How well do first-principles methods describe C20H19O4NS (P1)?

### Volume
| source | value | notes |
|---|---|---|
| experiment | 9.92 Å³/atom | 153 K, diffraction |
| r2SCAN+D4 | 9.69 Å³/atom | calculated |
| r2SCAN+rVV10 | 9.51 Å³/atom | calculated |